DFT results

When S substituting for N (4-fold site) in LiCaMgSiN3 (C2/m) (1 in 12) is calculated with DFT (PBEsol), the calculated widest gap near the Fermi level is 2.635 eV and the calculated gap between filled and empty levels is 0.000 eV. Measurements on LiCaMgSiN3 (C2/m) find a band gap of 4.6 eV (powder, doped, UV/vis reflectance edge).
When a S dopant on a Te site (next to 3 Pb and 3 Sn) in MgPb3Sn2Te6 (P-1) (1 out of 18) is calculated with DD-RSH-CAM, the calculated widest gap near the Fermi level is 0.910 eV and the calculated gap between filled and empty levels is 0.910 eV.
We ran DD-r²SCANH on a Si dopant on a P site in palmierite-type Ba3P2O8 (1 out of 8) and found that its calculated widest gap near the Fermi level is 5.613 eV, its net spin moment of the cell is 1 μB and its largest spin moment on one atom is 0.660 μB.
We ran hybrid DFT (HSE06) on an Au dopant on a Si site in dimagnesium silicate (Fd-3m) (1 out of 8) and found that its calculated widest gap near the Fermi level is 3.674 eV, its calculated gap between filled and empty levels is 2.284 eV, its net spin moment of the cell is 3 μB and its largest spin moment on one atom is 1.030 μB. Experiment gives undoped Mg2SiO4 (forsterite, olivine, Pnma) a band gap of 8.8 eV (approximate).
We ran DFT-LDA on a Bi dopant on a Si site (site 2 of 7) in 21R-carborundum (R3m) (with 14.3% bismuth) and found that its calculated widest gap near the Fermi level is 0.649 eV and its calculated gap between filled and empty levels is 0.000 eV. Experimentally, undoped SiC (21R, R3m) has a band gap of 2.86 eV (4.2 K, indirect, exciton gap (exciton binding energy not added)).
When Ba2Sn3S8 (C2/m) is calculated with GAM, the calculated widest gap near the Fermi level is 1.220 eV and the calculated gap between filled and empty levels is 1.220 eV.
When a C dopant on an O site (next to 3 Al) in magnesium aluminium oxide (Cmcm) (with 6.25% carbon) is calculated with DFT (PBEsol), the calculated widest gap near the Fermi level is 2.239 eV and the calculated gap between filled and empty levels is 0.000 eV.
We ran hybrid DFT (HSE06) on KCuBi2S4 (P2_1) and found that its calculated widest gap near the Fermi level is 1.583 eV and its calculated gap between filled and empty levels is 1.583 eV.
When Pt substituting for Hf in 1T-HfS2 (P-3m1) (1 in 9) is calculated with hybrid DFT (HSE06), the calculated widest gap near the Fermi level is 1.958 eV and the calculated gap between filled and empty levels is 1.958 eV. As measured, undoped HfS2 (CdI2-type layered hexagonal, P-3m1) has a band gap of 2.01 eV (single crystal, 300 K, optical absorption).
We ran hybrid DFT (HSE06) on a Ru dopant on a Cu site in chalcostibite copper antimony disulphide (Pnma) (1 out of 8) and found that its calculated widest gap near the Fermi level is 0.458 eV, its calculated gap between filled and empty levels is 0.458 eV, its net spin moment of the cell is 1 μB and its largest spin moment on one atom is 0.644 μB. Experiment gives undoped CuSbS2 (Pnma) a band gap of 1.5 eV (approximate).
When a neutral missing Zn atom in ZnTa2N4 (Fd-3m) (28 atoms/cell) is calculated with hybrid DFT (HSE06), the calculated widest gap near the Fermi level is 1.007 eV and the calculated gap between filled and empty levels is 0.000 eV.
We ran DFT (PBEsol) on Ge substituting for In (next to 3 As and 1 P) in In2Ga3P2As3 (Cm) (1 in 6) and found that its calculated widest gap near the Fermi level is 0.250 eV and its calculated gap between filled and empty levels is 0.000 eV.
We ran hybrid DFT (HSE06) on Bi substituting for Si in La3CuSiS7 (P63) (1 in 4) and found that its calculated widest gap near the Fermi level is 1.207 eV, its calculated gap between filled and empty levels is 0.765 eV, its net spin moment of the cell is 1 μB and its largest spin moment on one atom is 0.224 μB.
We ran AM05 on an Ag dopant on a Mg site (4-fold site) in CaMg2PBi (P3m1) (1 out of 18) and found that its calculated widest gap near the Fermi level is 0.503 eV and its calculated gap between filled and empty levels is 0.000 eV.
When Rb2Sr4Bi2O9F (Pmmm) (middle pair) is calculated with hybrid DFT (HSE06), the calculated widest gap near the Fermi level is 1.696 eV.
When a neutral Cd-on-Zn antisite defect (site 1 of 3) in ordered Cd0.625Zn0.375Se (Cm) (32 atoms/cell) is calculated with BEEF-vdW, the calculated widest gap near the Fermi level is 0.777 eV and the calculated gap between filled and empty levels is 0.777 eV.
We ran r²SCAN+D3(BJ)-ATM on MgZn6O7 (Cm) and found that its calculated widest gap near the Fermi level is 1.456 eV and its calculated gap between filled and empty levels is 1.456 eV.
When a Pb dopant on an Al site in Zn2AlNO2 (Cmc2_1) (1 out of 6) is calculated with DFT-LDA, the calculated widest gap near the Fermi level is 0.941 eV and the calculated gap between filled and empty levels is 0.000 eV.
When Sb substituting for Hg (site 1 of 5) in Mg2Hg5Te7 (Cm) (1 in 15) is calculated with DFT (r2SCAN), the calculated widest gap near the Fermi level is 0.211 eV and the calculated gap between filled and empty levels is 0.000 eV.
We ran HISS on Se substituting for Cl in GdWO4Cl (C2/m) (1 in 4) (remark: doubtful) and found that its calculated widest gap near the Fermi level is 2.307 eV.
We ran MS1 on a Te dopant on a Br site in ordered ScSBr0.5I0.5 (Pmm2) (1 out of 4) and found that its calculated widest gap near the Fermi level is 1.081 eV and its calculated gap between filled and empty levels is 0.657 eV.
We ran B1WC on a neutral Ti vacancy (5-fold site) in Ti3SiO8 (Cm) (36-atom cell) (remark: doubtful: the moment doesn't fit the electron count, so bands are partly filled on this k-mesh) and found that its calculated widest gap near the Fermi level is 1.883 eV, its calculated gap between filled and empty levels is 0.000 eV, its net spin moment of the cell is 3 μB and its largest spin moment on one atom is 1.289 μB.
When a neutral missing Sn atom (site 2 of 3) in ZrSn3S7Se (P3m1) (36 atoms/cell) is calculated with HSE06+D3(BJ) (remark: doubtful), the calculated widest gap near the Fermi level is 0.548 eV.
When a neutral missing C atom in K2MgC2O6 (R-3m) (33 atoms/cell) is calculated with hybrid DFT (HSE06) (remark: doubtful), the calculated widest gap near the Fermi level is 2.450 eV.